GGA-PBEsol gives Mo2WTa2 (space group No. 107) ((001)-plane biaxial strain: -1.5%) an a of 3.131 Å, a lattice parameter c of 16.17 Å, a mass per unit volume of 15.45 g/cm³, a mean nearest-neighbour (NN) spacing of 2.715 Å, a minimum distance from W to its nearest neighbors of 2.686 Å and a longest W bond length in the first coordination shell of 3.289 Å.
GGA-PBEsol predicts that AgInO (space group No. 67) (at 9 GPa) (remark: doubtful) has an a of 6.995 Å, a mean nearest-neighbour (NN) spacing of 2.131 Å and an Ag-site bond length averaged over the 2 nearest neighbours of 2.103 Å.
PBE+D3(BJ) predicts that PtZrS4 (space group No. 10) has an a of 5.626 Å, a lattice parameter b of 3.608 Å, a lattice parameter c of 5.825 Å, a mass per unit volume of 5.829 g/cm³, a mean nearest-neighbour (NN) spacing of 2.449 Å and a conventional-cell β of 92.93 deg.
r²SCAN gives Cu4RbTe3 (space group No. 123) ((001)-plane biaxial strain: +4.5%) an a of 4.380 Å, a lattice parameter c of 10.25 Å, a mass per unit volume of 6.099 g/cm³, a mean nearest-neighbour (NN) spacing of 2.759 Å, a minimum distance from Cu to its nearest neighbors of 2.601 Å and a longest Cu bond length in the first coordination shell of 3.097 Å.
PBE+D3(BJ) predicts that WSSe (space group No. 164) ((0001)-plane biaxial strain: -1.5%) has an a of 3.168 Å, a lattice parameter c of 12.54 Å, a mass per unit volume of 8.989 g/cm³, a mean nearest-neighbour (NN) spacing of 2.443 Å, a minimum distance from W to its nearest neighbors of 2.403 Å and a longest W bond length in the first coordination shell of 2.524 Å.
GGA-PBEsol predicts that Al4NiPt3 (space group No. 146) has an a of 6.807 Å, a lattice parameter c of 8.312 Å, a mass per unit volume of 11.23 g/cm³ and a mean nearest-neighbour (NN) spacing of 2.507 Å.
r²SCAN+D3(BJ) predicts that ordered W0.5Mo0.5SSe (space group No. 6) has an a of 5.598 Å, a lattice parameter b of 3.234 Å, a lattice parameter c of 12.75 Å, a mass per unit volume of 7.220 g/cm³, a mean nearest-neighbour (NN) spacing of 2.442 Å and a conventional-cell β of 90.02 deg.
PBE+D3(BJ) gives Bi2TeSe (space group P3m1) an a of 4.319 Å, a lattice parameter c of 23.25 Å, a mass per unit volume of 8.284 g/cm³ and a mean nearest-neighbour (NN) spacing of 3.029 Å.
GGA-PBEsol predicts that PdCo (space group No. 59) ((010)-plane biaxial strain: +0.75%) has an a of 2.656 Å, a lattice parameter b of 3.506 Å, a lattice parameter c of 5.466 Å, a mass per unit volume of 10.79 g/cm³, a mean nearest-neighbour (NN) spacing of 2.495 Å and a minimum distance from Co to its nearest neighbors of 2.475 Å.
GGA-PBEsol predicts that WMoC (space group P3m1) has an a of 3.032 Å, a lattice parameter c of 4.635 Å, a mass per unit volume of 13.13 g/cm³ and a mean nearest-neighbour (NN) spacing of 2.105 Å.
GGA-PBE gives InGaNAs (space group R3m) an a of 3.713 Å, a lattice parameter c of 19.84 Å, a mass per unit volume of 5.751 g/cm³, a mean nearest-neighbour (NN) spacing of 2.274 Å, a minimum distance from As to its nearest neighbors of 2.535 Å and a longest As bond length in the first coordination shell of 2.571 Å.
GGA-PBEsol gives CrMo2Ta3N6 (space group No. 156) an a of 2.852 Å, a lattice parameter c of 16.90 Å, a mass per unit volume of 12.14 g/cm³ and a mean nearest-neighbour (NN) spacing of 2.152 Å.
GGA-PBEsol gives Zn2AuMn (space group No. 123) an a of 2.774 Å, a lattice parameter c of 7.321 Å, a mass per unit volume of 11.28 g/cm³ and a mean nearest-neighbour (NN) spacing of 2.638 Å.
r²SCAN gives SrCa2P2O8 (space group No. 166) (+3.6% [0001] uniaxial strain) an a of 5.238 Å, a lattice parameter c of 19.74 Å, a mass per unit volume of 3.800 g/cm³, a mean nearest-neighbour (NN) spacing of 1.756 Å, a minimum distance from O to its nearest neighbors of 1.539 Å and a longest O bond length in the first coordination shell of 1.543 Å.
GGA-PBEsol gives ordered Ga0.25Sc0.5Al0.25N (space group No. 139) (at 6 GPa) an a of 4.284 Å, a lattice parameter c of 8.663 Å, a mass per unit volume of 5.068 g/cm³, a mean nearest-neighbour (NN) spacing of 2.112 Å and a Ga-site bond length averaged over the 6 nearest neighbours of 2.185 Å.
GGA-PBE gives ordered Ba4BiAs0.5P0.5 (space group No. 38) an a of 7.444 Å, a lattice parameter b of 7.375 Å, a lattice parameter c of 18.55 Å, a mass per unit volume of 5.290 g/cm³ and a mean nearest-neighbour (NN) spacing of 3.448 Å.
GGA-PBE predicts that ordered Sn0.125Si0.875 (space group No. 160) ((0001)-plane biaxial strain: -2%) has an a of 3.885 Å, a lattice parameter c of 39.41 Å, a mass per unit volume of 3.049 g/cm³, a mean nearest-neighbour (NN) spacing of 2.381 Å, a minimum distance from Si to its nearest neighbors of 2.346 Å and a longest Si bond length in the first coordination shell of 2.609 Å.
GGA-PBE predicts that β-Si3N4 (space group P63/m) has an a of 7.665 Å, a lattice parameter c of 2.927 Å, a mass per unit volume of 3.128 g/cm³, a mean nearest-neighbour (NN) spacing of 1.745 Å, a minimum distance from N to its nearest neighbors of 1.743 Å and a longest N bond length in the first coordination shell of 1.749 Å. When it is measured, a = 7.61, c = 2.91 Å (β) and the density is 3.19 g/cm³ (β, hexagonal, theoretical density).
GGA-PBE predicts that ordered Si0.5Ge0.5 (space group No. 8) has an a of 17.29 Å, a lattice parameter b of 3.972 Å, a lattice parameter c of 7.935 Å, a mass per unit volume of 3.784 g/cm³, a mean nearest-neighbour (NN) spacing of 2.409 Å and a conventional-cell β of 103.3 deg.
r²SCAN predicts that ordered Ta0.75Nb0.25Ru (space group No. 47) has an a of 3.053 Å, a lattice parameter b of 6.106 Å, a lattice parameter c of 6.809 Å, a mass per unit volume of 13.61 g/cm³, a mean nearest-neighbour (NN) spacing of 2.712 Å and a minimum distance from Nb to its nearest neighbors of 2.828 Å.
PBE+U gives CrRuCa3O6 (space group No. 15) an a of 9.031 Å, a lattice parameter b of 9.385 Å, a lattice parameter c of 6.488 Å and a conventional-cell β of 91.80 deg.
r²SCAN predicts that RuB2 (space group Pmmn) (+0.8% biaxial strain in the (001) plane) has an a of 2.894 Å, a lattice parameter b of 4.678 Å, a lattice parameter c of 4.024 Å, a mass per unit volume of 7.480 g/cm³, a mean nearest-neighbour (NN) spacing of 1.948 Å and a minimum distance from Ru to its nearest neighbors of 2.155 Å. In experiments on RuB2 (Pmmn), a = 2.865 Å (neutron powder diffraction, on the paper's own axes). In experiments on unstrained RuB2 (Pmmn), the density is 7.567 g/cm³ (X-ray).
GGA-PBE gives Cd3CTe (space group No. 47) an a of 3.844 Å, a lattice parameter c of 7.080 Å, a mass per unit volume of 6.675 g/cm³, a mean nearest-neighbour (NN) spacing of 2.451 Å, a minimum distance from C to its nearest neighbors of 2.179 Å and a longest C bond length in the first coordination shell of 2.179 Å.
PBE+D3(BJ) predicts that ordered HfS0.5Se1.5 (space group No. 164) ((0001)-plane biaxial strain: +1%) has an a of 3.722 Å, a lattice parameter c of 23.91 Å, a mass per unit volume of 7.247 g/cm³, a mean nearest-neighbour (NN) spacing of 2.630 Å, a minimum distance from Hf to its nearest neighbors of 2.548 Å and a longest Hf bond length in the first coordination shell of 2.682 Å.
r²SCAN predicts that ordered GaAs0.5Sb0.5 (space group No. 160) (+1.5% [0001] uniaxial strain) has an a of 4.166 Å, a lattice parameter c of 41.56 Å, a mass per unit volume of 5.360 g/cm³, a mean nearest-neighbour (NN) spacing of 2.531 Å, a minimum distance from Sb to its nearest neighbors of 2.600 Å and a longest Sb bond length in the first coordination shell of 2.681 Å.
GGA-PBE gives β-gallium mononitride (at 4.5 GPa) an a of 4.510 Å, a mass per unit volume of 6.061 g/cm³, a mean nearest-neighbour (NN) spacing of 1.953 Å and a Ga-site bond length averaged over the 4 nearest neighbours of 1.953 Å. Measurements on GaN (3C, F-43m) at ambient pressure find a = 4.52 Å (298 K). Measurements on GaN (zincblende, F-43m) at ambient pressure find a density of 6.095 g/cm³.
PBE+D3(BJ) predicts that WNbSe4 (space group No. 187) ((0001)-plane biaxial strain: +1.2%) has an a of 3.385 Å, a lattice parameter c of 12.59 Å, a mass per unit volume of 7.875 g/cm³, a mean nearest-neighbour (NN) spacing of 2.570 Å, a minimum distance from Se to its nearest neighbors of 2.554 Å and a longest Se bond length in the first coordination shell of 2.585 Å.
GGA-PBEsol predicts that ordered In0.25Al0.75N (space group No. 156) ((0001)-plane biaxial strain: -0.5%) has an a of 3.191 Å, a lattice parameter c of 10.49 Å, a mass per unit volume of 4.519 g/cm³, a mean nearest-neighbour (NN) spacing of 1.912 Å, a minimum distance from In to its nearest neighbors of 2.064 Å and a longest In bond length in the first coordination shell of 2.182 Å.
GGA-PBEsol gives a sheet of ordered GeS0.5Se0.5 (uniaxial ΔL/L0 = +0.5% along the in-plane direction orthogonal to a shortest lattice vector) an a of 3.834 Å, a mean nearest-neighbour (NN) spacing of 2.440 Å, a thickness between the outermost atoms of 2.485 Å, a minimum distance from S to its nearest neighbors of 2.366 Å, a longest S bond length in the first coordination shell of 2.526 Å and an in-plane transverse strain of -0.218 %.
GGA-PBEsol gives ordered SrHf0.5Ti0.5O3 (space group No. 123) an a of 5.640 Å, a lattice parameter c of 4.019 Å, a mass per unit volume of 6.463 g/cm³, a mean nearest-neighbour (NN) spacing of 2.137 Å, a minimum distance from Sr to its nearest neighbors of 2.820 Å and a longest Sr bond length in the first coordination shell of 2.831 Å.
GGA-PBE predicts that Ti6BSi2 (space group No. 189) has an a of 6.788 Å, a lattice parameter c of 3.315 Å, a mass per unit volume of 4.446 g/cm³ and a mean nearest-neighbour (NN) spacing of 2.503 Å. In experiments on it, a = 6.803, c = 3.337 Å (polycrystal, 295 K, X-ray diffraction).
PBE+D3(BJ) predicts that WMoS3Te (space group P3m1) (-3% biaxial strain in the (0001) plane) has an a of 3.133 Å, a lattice parameter c of 12.66 Å, a mass per unit volume of 7.771 g/cm³, a mean nearest-neighbour (NN) spacing of 2.443 Å, a minimum distance from Mo to its nearest neighbors of 2.376 Å and a longest Mo bond length in the first coordination shell of 2.697 Å.